Simulation summary

| formula | space group | case | functional | calculated band-gap energy [eV] | experimental value |
|---|---|---|---|---|---|
| BaCd2P2 | P-3m1 | - | PBE0@PBE | 2.00 | band gap = 1.46 eV (powder, photoluminescence) |
| Sc₂LaS₄I | No. 123 | uniaxial strain ε = -2% along [100] | HSE03 | 1.33 | - |
| BiAsS₂ | No. 156 | - | vdW-DF-cx | 0.00 | - |
| cadmium mercury telluride (Cd₄HgTe₅) | No. 160 | - | r2SCANh | 1.10 | Cd4HgTe5 (alloy, F-43m): band gap = 1.05 eV (300 K, optical transmission) |
| Zr₂S₃Se | No. 156 | - | r2SCAN+rVV10 | 0.76 | - |
| Cs₂O (cesium oxide) | No. 166 | - | PBE0@PBE | 2.50 | band gap = 2.0 eV (n-type) |
| PdPtSe₂S₂ | No. 2 | - | PBE0@PBE | 1.69 | - |
| Mo₂SeS₃ | - | free-standing 2D crystal, ε = +1.6% along the shortest lattice translation, zero transverse strain | GGA-PBE | 1.61 | - |
| Sn₃S₂Se₄ | - | free-standing 2D crystal, +0.8% in-plane biaxial strain | optB88-vdW | 0.84 | - |
| PbSnSSe | Amm2 | - | PBE0@PBE | 1.74 | - |
| GeSi2N4 | Cc | - | PBE+D3(BJ) | 3.43 | - |
| wurtzite zinc selenide | - | uniaxial strain ε = +0.8% along [0001] | HSE06@PBE | 2.10 | unstrained ZnSe (wurtzite, P63mc): band gap = 2.83 eV (300 K) |